HSE06 predicts that C₁₁H₁₂ClN₃S₂ [P1̄] has a computed smallest valence-to-conduction band separation at the same k-point of 3.41 eV and a computed Eg^SOC of 3.34 eV. r²SCAN+U gives Ra₂CoNbO₆ [I4/mmm] a computed smallest valence-to-conduction band separation at the same k-point of 1.43 eV and a computed Eg^SOC of 1.34 eV. HSE06 gives Co₃Sb₄O₆F₆ [R3] a computed smallest valence-to-conduction band separation at the same k-point of 3.67 eV and a computed Eg^SOC of 3.63 eV. HSE06 gives C₁₂H₁₆Cl₄N₂O₆Pd [P1̄] a computed smallest valence-to-conduction band separation at the same k-point of 3.10 eV and a computed Eg^SOC of 3.00 eV. HSE06 gives C₁₈H₂₄MgN₂O₁₀ [P1̄] a computed smallest valence-to-conduction band separation at the same k-point of 4.18 eV and a computed Eg^SOC of 4.17 eV. r²SCAN+rVV10 gives C₈H₁₈Cu₃N₁₂O₆S₂ [P1̄] a computed smallest valence-to-conduction band separation at the same k-point of 1.27 eV. HSE06 predicts that Na₄Au₂SbP [Amm2] has a computed smallest valence-to-conduction band separation at the same k-point of 0.75 eV, a computed Eg^SOC of 0.61 eV and a computed smallest same-k valence-to-conduction gap with SOC of 0.65 eV. r²SCAN+rVV10 predicts that KInSbH [R3m] has a computed smallest valence-to-conduction band separation at the same k-point of 1.26 eV and a computed Eg^SOC of 1.04 eV. HSE06 gives ZrSnCl₆ [R3̄] a computed smallest valence-to-conduction band separation at the same k-point of 3.19 eV, a computed Eg^SOC of 3.07 eV and a computed smallest same-k valence-to-conduction gap with SOC of 3.16 eV. HSE06 predicts that double perovskite Sr₂YReO₆ has a computed smallest valence-to-conduction band separation at the same k-point of 1.43 eV. HSE06 gives Cs₂CuAuH₆ [I4/mmm] a computed smallest valence-to-conduction band separation at the same k-point of 3.19 eV, a computed Eg^SOC of 3.03 eV and a computed smallest same-k valence-to-conduction gap with SOC of 3.22 eV. As measured, BaNb2O6 (C2221) has a band gap of 3.84 eV (powder, diffuse reflectance) and a band gap of 3.77 eV (powder, diffuse reflectance). HSE06 predicts that BaNb₂O₆ [Pmma] has a computed smallest valence-to-conduction band separation at the same k-point of 3.89 eV and a computed Eg^SOC of 3.26 eV.